Calculated properties

Mg2Zr2PdPt3 (Imm2) / SevenNet-l3i5 (machine-learned potential) / transverse speed of sound in a polycrystal: 1.568 km/s / elastic Debye temperature: 200.6 K
Sc₃RhCo₂ (101) surface (P4/mmm), 5.9 Å film / DFT (PBEsol) / largest spin moment on one atom: 0.544 μB
CuTiGe (010) surface (Pnma), 3.8 Å film / DFT (r2SCAN) / surface energy: 1.68 J/m²
Zr₅Ge₃O (P6₃/mcm), neutral Zr vacancy (V_Zr) (8-fold site), 36-atom cell / DFT (PBEsol) / density of states within about 0.4 eV of the Fermi level: 0.508 states/eV per atom
RbLuO₂ (P6₃/mmc), neutral interstitial Cu atom (Cuᵢ), 32-atom cell / hybrid DFT (HSE06) / calculated widest gap near the Fermi level: 3.858 eV / calculated gap between filled and empty levels: 0.000 eV
Sr₂SiS₄ (P2₁/m), I on the S site (I_S) (site 2 of 3), 1 in 16 / r2SCAN+D3(BJ) / substitution energy: 1.75 eV
Ag₂AuCu₅ (Cmmm) / DFT (r2SCAN) / calculated band gap: 0.00 eV
CaAu6Ge2 (P4/mmm), Pd substituting for Au (12-fold site), 1 in 24 / rMS-RPBEl / density of states within about 0.4 eV of the Fermi level: 0.320 states/eV per atom
triclinic CuWO₄, Bi on the Cu site (Bi_Cu), 1 in 4 / hybrid DFT (HSE06) (remark: not the ground state; doubtful: the cell isn't fully relaxed) / calculated widest gap near the Fermi level: 0.968 eV / calculated gap between filled and empty levels: 0.968 eV / net spin moment of the cell: 2 μB / largest spin moment on one atom: 0.782 μB [lab value: undoped CuWO4 (triclinic, wolframite-related, P-1): band gap 2.3 eV (300 K, optical absorption)]
Gd2NCl3 (Pbcn), neutral N vacancy, 24-atom cell / DFT (PBEsol) / mean outward shift of the defect site's first shell of neighbours: 0.114 Å / largest shift of a host atom: 0.237 Å
hexagonal HfB₂, Ni on the Hf site (Ni_Hf), 1 in 8 / DFT (r2SCAN) / lattice constant a: 3.127 Å / lattice constant c: 3.459 Å / mean distance from the doped site to its 12 nearest neighbours: 2.516 Å / change in volume per atom: -1.296 %
Nb₅Si₄ (P6₃/mcm), neutral Nb vacancy (V_Nb) (7-fold site), 36-atom cell, Nb-rich / hybrid DFT (HSE06) (remark: doubtful: it includes the strain energy of another functional's geometry) / defect formation energy: 2.05 eV
Ca2GaSi (Amm2) / vdW-DF3-opt1 / density of states within about 0.2 eV of the Fermi level: 0.343 states/eV per atom / mean Fermi velocity: 4.015 10⁵ m/s
V₅GaAl₂, (100)-oriented film, about 9 Å thick ({110} on the underlying tetragonal axes), with Mg for the outermost Al / hybrid DFT (HSE06) / density of states within about 0.2 eV of the Fermi level: 0.547 states/eV per atom
ZnAl₅S₈ (F4̄3m), P on the S site (P_S) (next to 3 Al and 1 Zn), 1 in 32 / HSE03 / density of states within about 0.4 eV of the Fermi level: 0.139 states/eV per atom
Nb₂F₅ (Im3̄m) / hybrid DFT (HSE06) (remark: doubtful: the average over energy may be far from the value at the Fermi level itself, and can even change the other way) / density of states within about 0.4 eV of the Fermi level: 0.134 states/eV per atom
YTiNbIr₂ (100) surface (I4̄m2), 4.3 Å film / MS-PBEl / work function: 3.80 eV
Sc₆Sn₂N (Fm3̄m), neutral Sn self-interstitial (Snᵢ), 36-atom cell, from the pure elements / DFT (PBEsol) / defect formation energy: 2.71 eV
Nb₂WAlC₂ (P6₃mc), neutral C vacancy (V_C) (next to 6 Nb), 48-atom cell / hybrid DFT (HSE06) / density of states within about 0.4 eV of the Fermi level: 0.325 states/eV per atom
TaWAl6 (Cmmm) / DFT (LDA) / calculated band gap: 0.00 eV
RbPt₂Se₃ (R3̄m) / hybrid DFT (HSE06) / calculated widest gap near the Fermi level: 1.724 eV / calculated gap between filled and empty levels: 1.724 eV
Sn2SSe (Pmc21), sheet, 3 layers / r2SCAN+rVV10 (remark: doubtful) / electron affinity: 3.66 eV
ordered Mg₀.₅Cd₀.₅S (Cm) / PET-OMat-S (machine-learned potential) / volume: 24.6 Å³ per atom
Mg₂Cd₂S₃Te (R3m), neutral Te vacancy (V_Te), 32-atom cell / hybrid DFT (HSE06) / calculated widest gap near the Fermi level: 1.039 eV / calculated gap between filled and empty levels: 1.039 eV